First-principles data

We ran PBEsol+DMFT on chromium diboride [P6_3/mmc] and found that its largest long-lived d-shell local moment in the paramagnetic state is 0.168 μ_B, its largest instantaneous d-shell magnetic moment is 1.860 μ_B and its mass enhancement m*/m is 1.219.

We ran rVV10 on TaTi2Fe3Co3Si3 [Imm2] and found that its average DOS within approximately ±0.4 eV of the Fermi level is 0.490 states/eV per atom, its DOS spin polarization near E_F is 76.46 % and its largest local magnetic moment (spin contribution) is 0.765 μ_B.

We ran HISS on MgVO3 [Cmcm] (-3% uniaxial strain along [001]) (remark: without LO-TO splitting) and found that its ω_max(Γ) is 1043 cm-1.

We ran r2SCAN on YMgAl [Imma] and found that its EPC constant λ is 0.342 and its conduction-electron mean free path at room temperature is 6.375 nm.

When CoPt2Cu3 [Cmcm] is calculated with LDA, the average DOS within approximately ±0.4 eV of the Fermi level is 0.921 states/eV per atom, the DOS spin polarization near E_F is -40.01 % and the largest local magnetic moment (spin contribution) is 1.157 μ_B.

When silver thiophosphate [Pmn2_1] (-1% biaxial strain in the (100) plane) is calculated with HSE06, the calculated VBM–CBM gap is 2.37 eV. Experimentally, unstrained Ag3PS4 (Pmn21) has a band gap of 2.43 eV (powder, diffuse reflectance).

When Li2Cu2SeTe [P-6m2] is calculated with PET-MAD-S 1.6 (machine-learned potential), the stiffness matrix element C44 is 4.74 GPa, the ν_H is 0.388, the speed of sound (longitudinal, polycrystalline) is 3.389 km s⁻¹, the isotropic aggregate V_S is 1.449 km s⁻¹ and the θ_D from elastic constants is 183.7 K.

We ran EV93 on ScSbNi2O6 [R3] (-1% biaxial strain in the (11-20) plane) (remark: not the ground state) and found that its largest local magnetic moment (spin contribution) is 1.605 μ_B. Measurements on unstrained ScSbNi2O6 (R3) find an ordered moment of 1.72 μB (for Ni, 4 K, neutron powder diffraction).

We ran PBEsol on MgCd2Zn3Se6 [Cm] and found that its cell volume per atom is 24.8 Å3/atom.

When ZrSnTe4 [P3m1] is calculated with rVV10, the lowest zone-center optical phonon frequency (negative if imaginary) is 15.10 cm-1.

When Ca2TiO4 [Pbam] is calculated with AM05, the electron effective mass is 1.90 m_e.

When LaLuCu2O2S2 [P4mm] is calculated with HSE06, the lowest zone-center optical phonon frequency (negative if imaginary) is 44.87 cm-1.

We ran LDA on Al3As2Sb [P3m1] and found that its stiffness matrix element C13 is 33.99 GPa, its stiffness matrix element C33 is 134.4 GPa, its stiffness matrix element C44 is 33.70 GPa, its ν_H is 0.258, its empirical-model Hv is 5.789 GPa and its speed of sound (longitudinal, polycrystalline) is 5.412 km s⁻¹.

When Ni2CuSi [I4/mmm] is calculated with rev-vdW-DF2, the calculated VBM–CBM gap is 0.00 eV.

We ran HSE06 on TiMnPt2 [I4/mmm] and found that its net spin moment is 1.16 Bohr magnetons per atom.

When YSc2Ni3 [P4/mmm] is calculated with PET-OMat-S (machine-learned potential), the bulk modulus B_0 is 96 GPa.